Computed values

Crystal & Space group & System & Method & Calculated min. direct gap [eV] & experiment \\
\hline
CuScO2 & Fm-3m & at 8 GPa & PBE+D3(BJ) & 2.247 & CuScO2 (3-layer polytype, R-3m) at ambient pressure: optical gap = 3.88 eV (powder, UV-vis absorption spectra) \\
rhombohedral MgHfO3 (magnesium hafnate) & R3c & - & PBE & 5.178 & - \\
trigonal CdS (cadmium(II) sulfide) & P3m1 & (0001) biaxial strain, ε = -3% & r2SCAN & 1.484 & unstrained CdS (P63mc): band gap = 2.4 eV (bulk) \\
trigonal Al3Ga5Se8 & P3m1 & strained +1.12% in shear between [1-100] and [0001] & HSE06@PBE & 1.954 & - \\
monoclinic GeSiO4 & P21 & - & PBE0@PBE & 6.885 & - \\
Sn4S5Se3 & P3m1 & +2.4% biaxial strain in the (0001) plane, other dimensions held & PBE+D3(BJ) & 0.919 & unstrained SnS1.25Se0.75 (alloy, P-3m1): optical gap = 1.71 eV (300 K, piezoreflectance) \\
trigonal BAl3P2As2 & P3m1 & - & GW (G0W0@PBEsol) & 1.324 & - \\
trigonal K2BaS2 & P-3m1 & uniaxial [11-20] strain of +1% & GW (G0W0@PBE) & 4.303 & - \\